When anti-CdI2-type Ti<sub>2</sub>O (P-3m1, no. 164) (2 GPa) is calculated with GGA-PBE, the density of states within about 0.2 eV of the Fermi energy is 0.361 states/eV per atom and the mean magnitude of the group velocity on the Fermi surface is 3.792 10⁵ m/s. We ran WC on a sheet of CrSBr (-1.2% uniaxial strain in its plane, at right angles to a shortest lattice vector) and found that its magnetic moment is 1.00 μB/atom. We ran DFT-LDA on ScCu<sub>2</sub>GaO<sub>4</sub> (P-3m1, no. 164) and found that its volumetric mass density is 5.590 g/cm3, its average nearest-neighbour interatomic distance is 1.860 angstrom, its cell length a is 3.050 angstrom, its cell parameter along the c axis is 11.27 angstrom and its Ga-site bond length averaged over the 6 nearest neighbours is 2.008 angstrom. When AuLi<sub>4</sub> (R-3m, no. 166) is calculated with PET-OMAD-S (machine-learned potential), the E<sub>form</sub> is -0.15 eV/atom. Experiment gives AuAl2 (Fm-3m) at ambient pressure a volume of 18.00 Å³/atom (diffraction). When fluorite-type AuAl<sub>2</sub> (5 GPa) is calculated with MACE-MPA-0 (machine-learned potential), the V/N is 17.8 A^3/atom. We ran GGA-PBE on GaAlP<sub>2</sub> (R3m, no. 160) (+2% (11-20) biaxial strain) and found that its m<sub>h</sub>* (harmonic average over directions) is 0.273 m₀, its strain-induced change in total energy is 8.599 meV atom⁻¹ and its average of the two in-plane principal stresses (tension taken as positive) is 3.306 GPa. We ran PBE+D3 on Si<sub>3</sub>CO<sub>8</sub> (C2, no. 5) (-1.5% (001) biaxial strain) and found that its calculated VBM–CBM gap is 6.10 eV. When RbKBrI (P4/mmm) is calculated with revPBE+D3 (remark: without LO-TO splitting), the highest-frequency Γ mode without LO–TO splitting is 97 cm⁻¹. When Pd<sub>2</sub>Se<sub>3</sub>S (P2<sub>1</sub>, no. 4) is calculated with DFT-LDA, the density of states within about 0.4 eV of the Fermi energy is 0.268 states/eV per atom. When CdZn<sub>2</sub>Se<sub>3</sub> (P3m1, no. 156) is calculated with GGA-PBE, the V/N is 25.5 A^3/atom. We ran GGA-PBE on A15 Mo<sub>3</sub>Ga (Pm-3n, no. 223) and found that its density of states within about 0.2 eV of the Fermi energy is 0.450 states/eV per atom. When GaAlN<sub>2</sub> (P3m1, no. 156) (+1% (10-10) biaxial strain) is calculated with DFT-LDA, the V/N is 10.8 A^3/atom. When Ge<sub>2</sub>Ti<sub>2</sub>Te<sub>5</sub> (P-3m1, no. 164) ((11-20) plane strained biaxially by +1.5%, remaining dimensions unchanged) is calculated with rev-vdW-DF2, the average nearest-neighbour interatomic distance is 2.830 angstrom, the shortest Ge–X distance (X in the first shell) is 2.924 angstrom and the distance from Ge to its farthest first-shell neighbor is 2.926 angstrom. We ran BLYP on FePd2Pt (Fmmm) (spins ferromagnetic) and found that its magnetic moment is 0.99 μB/atom. We ran TPSS on MoAg (Cmmm) (+1.6% biaxial strain in the (001) plane) and found that its density of states within about 0.2 eV of the Fermi energy is 0.786 states/eV per atom, its mean magnitude of the group velocity on the Fermi surface is 5.287 10⁵ m/s, its strain-induced change in total energy is 8.712 meV atom⁻¹ and its average of the two in-plane principal stresses (tension taken as positive) is 5.271 GPa. When PbSnS<sub>2</sub> (Pmm2, no. 25) is calculated with GGA-PBEsol, the V/N is 24.9 A^3/atom.